Calculated properties

Task: estimate the rSCAN result for antiperovskite Ca3SnO (Pm-3m) (+0.75% biaxial strain in the (111) plane).
Answer: energy relative to the unstrained cell 1.212 meV/atom and mean in-plane stress, positive in tension 1.079 GPa

Q: What does r2SCAN+D3(BJ) give for Na2RuO2Cl4 (I4/mmm)?
A: The lowest optical phonon at the zone centre (negative if imaginary) is -105.2 cm⁻¹, the mean electronic relative permittivity is 3.715 and the long-wavelength refractive index (mean over directions) is 1.927.

Task: estimate the r2SCAN result for InAlAsSb (Pmm2) (-3.6% biaxial strain in the (100) plane).
Answer: volume 27.4 Å³ per atom

Task: estimate the LDA result for TiCo2In (Fm-3m).
Answer: density of states within about 0.2 eV of the Fermi level 0.688 states/eV per atom, mean Fermi velocity 2.519 10⁵ m/s, spin polarisation near the Fermi level 29.30 % and largest spin moment on one atom 0.499 μB

Task: estimate the r2SCAN result for Ba2LaNbO6 (R-3).
Answer: lowest optical phonon at the zone centre (negative if imaginary) 31.12 cm⁻¹, mean electronic relative permittivity 4.487, long-wavelength refractive index (mean over directions) 2.118 and birefringence (extraordinary less ordinary index) -0.025

Q: What does r2SCAN give for KAu (Fm-3m)?
A: The volume is 37.0 Å³ per atom.

Task: estimate the PBEsol result for HgZnSSe (P6_3mc) (remark: doubtful: the gap is so narrow that the bands may be inverted).
Answer: hole mass (harmonic mean over directions) 0.074 m_e

Q: What does r2SCAN+D3(BJ) give for HRhS2 (Pmn2_1) (+2% biaxial strain in the (010) plane)?
A: The volume is 15.9 Å³ per atom.

Task: estimate the HISS result for LaZnSi (I4_1md).
Answer: density of states within about 0.2 eV of the Fermi level 0.486 states/eV per atom, shear modulus (Hill average) 66.42 GPa, Young's modulus (Hill average) 157.1 GPa, elastic constant C11 154.6 GPa, elastic constant C12 44.16 GPa and elastic constant C13 38.82 GPa

Q: What does rMS-RPBEl give for Ba2Au2SnAs (P-6m2) (remark: doubtful: it includes the strain energy of another functional's geometry)?
A: The formation energy is -0.86 eV per atom.

Task: estimate the r2SCAN+D3(BJ) result for TiAu2 (I4/mmm) (+1.2% biaxial strain in the (100) plane).
Answer: density of states within about 0.2 eV of the Fermi level 0.448 states/eV per atom, mean Fermi velocity 3.438 10⁵ m/s, spin polarisation near the Fermi level 41.89 % and largest spin moment on one atom 0.505 μB

Task: estimate the r2SCAN result for Nb2WAl3 (R-3m).
Answer: volume 16.2 Å³ per atom

Q: What does HSE06+BSE give for akimotoite (MgSiO3) (R-3)?
A: The refractive index at 589 nm with excitons is 1.821.
Measurements on MgSiO3 (enstatite (orthorhombic)) find a refractive index of 1.65 (at 589 nm, single value).

Q: What does LDA give for NbRh2Al3 (P4/mmm)?
A: The formation energy is -0.83 eV per atom.

Q: What does HSE06 give for ilmenite-type ZnSnO3 (R-3) (+1.5% biaxial strain in the (0001) plane)?
A: The calculated smallest direct gap is 3.292 eV.
When unstrained ZnSnO3 (R-3) is measured, the band gap is 3.7 eV (powder, optical absorption).

Q: What does PBEsol give for Cd3HgS2Se2 (R3m) (+3% biaxial strain in the (10-10) plane, other dimensions held) (remark: without LO-TO splitting)?
A: The highest zone-center phonon is 259 cm⁻¹.

Task: estimate the LDA result for Hg2Zn2SeTe3 (P-4m2) (remark: without LO-TO splitting).
Answer: highest zone-center phonon 194 cm⁻¹

Q: What does HSE03+SOC give for NbRuIrCo (Pmmm) (-1.6% biaxial strain in the (001) plane)?
A: The volume is 13.3 Å³ per atom.

Q: What does HSE12s give for D019 Fe3Sn (+2.4% biaxial strain in the (0001) plane) (remark: doubtful: the cells may be in different spin or electronic states, so their differences needn't come from the stated change)?
A: The density of states within about 0.2 eV of the Fermi level is 0.332 states/eV per atom, the spin polarisation near the Fermi level is -48.12 %, the largest spin moment on one atom is 3.348 μB, the energy relative to the unstrained cell is -19.56 meV/atom and the mean in-plane stress, positive in tension is 1.212 GPa.
Experimentally, unstrained Fe3Sn (D0_19, P63/mmc) has an ordered moment of 2.27 μB (for Fe, 77 K).

Q: What does PBEsol give for Mo4SnPb3O16 (R3)?
A: The longitudinal speed of sound in a polycrystal is 2.761 km/s, the transverse speed of sound in a polycrystal is 1.627 km/s and the elastic Debye temperature is 212.1 K.

Task: estimate the r2SCAN+D3(BJ) result for CdSn3O4 (Amm2) (+1% biaxial strain in the (001) plane).
Answer: volume 17.1 Å³ per atom

Task: estimate the PBEsol result for TaCo2Sb2 (P-3m1).
Answer: density of states within about 0.2 eV of the Fermi level 0.700 states/eV per atom, elastic constant C11 203.0 GPa, elastic constant C12 72.20 GPa, elastic constant C13 16.23 GPa, elastic constant C33 36.17 GPa and elastic constant C44 -9.15 GPa

Q: What does MS1 give for KCuH2 (C2/m)?
A: The formation energy is -0.17 eV per atom.

Q: What does vdW-DF2 give for HfCu3S4 (P-43m)?
A: The volume is 24.4 Å³ per atom.